## zinc-blende InN, uniaxial strain ε = +3% along [110]
PET-OMat-S (machine-learned potential) results
lowest optical phonon frequency at Γ (imaginary shown as negative): 417.3 cm⁻¹

## GeSe$_{2}$ (I$\bar{4}$2d)
HSE06@PBE results
theoretical band gap E$_{g}$: 2.43 eV
measured: GeSe2 (amorphous, glass): optical gap 2.24 eV (approximate)

## LiO$_{2}$V (I4$_{1}$/amd), uniaxial strain ε = -2.4% along [110]
MACE-MPA-0 (machine-learned potential) results
energy relative to the unstrained structure: 1.033 meV atom⁻¹
uniaxial normal stress (compression negative): -1.470 GPa

## hcp Pt
GGA-PBEsol results
average Fermi velocity: 3.638 10⁵ m/s

## Co (Fm$\bar{3}$m)
GGA-PBEsol results
single-crystal elastic constant C12: 192.5 GPa
single-crystal elastic constant C44: 162.4 GPa
largest atomic spin magnetic moment: 1.612 Bohr magnetons
Poisson's ratio ν$_{H}$ in the Hill approximation: 0.293
polycrystalline longitudinal sound velocity: 6.421 km/s
speed of sound (shear waves, polycrystal): 3.473 km/s
measured: C12 160 GPa (298 K), C44 92 GPa (298 K), Poisson's ratio 0.337 (β (fcc), 298 K); Co (cubic close-packed (fcc), nanocrystalline, Fm-3m): ordered moment 1.8 μB (film, 21.6 nm, for Co, 300 K, SQUID magnetometry); Co (hcp, P63/mmc): longitudinal speed of sound 5730 m/s (293 K), transverse speed of sound 3037 m/s (polycrystal)

## Au3Cu3Sn5Bi (P3m1)
PET-OMAD-S (machine-learned potential) results
lowest optical phonon frequency at Γ (imaginary shown as negative): 33.13 cm⁻¹

## InGaP2 (Cm), at 2 GPa
GGA-PBEsol results
atomic volume: 22.0 Å³ per atom

## AlNbRu$_{2}$ (Fm$\bar{3}$m)
r²SCAN results
near-Fermi-level density of states (DOS, window half-width ≈ 0.2 eV): 0.041 states/eV per atom
G$_{H}$: 133.3 GPa
E$_{Hill}$: 339.0 GPa
single-crystal elastic constant C11: 436.3 GPa
single-crystal elastic constant C12: 152.3 GPa
single-crystal elastic constant C44: 127.8 GPa

## Ba$_{2}$OTe (R$\bar{3}$m)
GGA-PBE results
remark: without LO-TO splitting
highest optical phonon frequency at Γ: 212 cm⁻¹

## C$_{7}$Ta$_{5}$W$_{2}$ (R$\bar{3}$m), biaxially strained by +2.25% in the (0001) plane
r²SCAN results
remark: doubtful
energy relative to the unstrained structure: 20.88 meV atom⁻¹

## Hg2ZnTe3 (C2), +1% biaxial strain in the (100) plane
PBE0@PBE results
theoretical direct band gap: 1.822 eV

## In4SbAs3 (P-43m)
GGA-PBE results
atomic volume: 31.3 Å³ per atom

## ordered InTe$_{0.5}$S$_{0.5}$ (Fmmm)
SevenNet-l3i5 (machine-learned potential) results
remark: without LO-TO splitting
highest optical phonon frequency at Γ: 293 cm⁻¹

## O$_{2}$Si (P6$_{4}$22), biaxially strained by +1.6% in the (0001) plane
GW (G0W0 from PBEsol) results
theoretical direct band gap: 8.929 eV
measured: unstrained O2Si (P42/mnm): optical gap 8.75 eV (single crystal, 290 K, optical absorption threshold)

## MoVO3F2 (Cmcm)
PBE+U results
formation energy from the elements: -2.46 eV/atom

## ThCo2Ge2 (P4/nmm), spins alternating (110) planes
r²SCAN results
remark: doubtful
net magnetization: 0.13 μ_B/atom

## BaSrTi2O6 (R3m)
rigid-ion Morse (force field) results
remark: doubtful
atomic volume: 12.5 Å³ per atom

## NbO$_{4}$V (P2$_{1}$/c), moments aligned ferromagnetically
GGA-PBEsol results
remark: doubtful: it includes the strain energy of another functional's geometry
formation energy from the elements: -2.57 eV/atom

## LuMo$_{4}$Nb (F$\bar{4}$3m)
PET-OMat-S (machine-learned potential) results
G$_{H}$: 51.04 GPa
E$_{Hill}$: 140.3 GPa
single-crystal elastic constant C11: 246.7 GPa
single-crystal elastic constant C12: 155.5 GPa
single-crystal elastic constant C44: 55.03 GPa

## IrPd$_{2}$PtSi$_{4}$ (Pm)
BLYP results
near-Fermi-level density of states (DOS, window half-width ≈ 0.2 eV): 0.254 states/eV per atom

## CaGa$_{2}$S$_{4}$ (Cccm)
GGA-PBEsol results
atomic volume: 21.5 Å³ per atom
measured: CaGa2S4 (P21/c): volume 22.55 Å³/atom (270 K, diffraction)

## CsCl-type AgY
WC results
theoretical band gap E$_{g}$: 0.00 eV
measured: band gap 0 eV (B2 (CsCl type), a metal, no gap)

## trigonal F$_{6}$Li$_{2}$Zr, biaxially strained by -0.5% in the (0001) plane
GGA-PBEsol results
remark: doubtful
hole effective mass m$_{h}$* harmonically averaged over directions: 4.062 m_0

## TeZn
WC results
G$_{H}$: 24.37 GPa
E$_{Hill}$: 63.10 GPa
single-crystal elastic constant C11: 72.18 GPa
single-crystal elastic constant C12: 40.65 GPa
single-crystal elastic constant C44: 32.64 GPa
measured: shear modulus 23.4 GPa, Young's modulus 61.1 GPa, C11 72.2 GPa (cubic), C12 40.7 GPa (cubic), C44 31.1 GPa (cubic, single crystal, 298 K)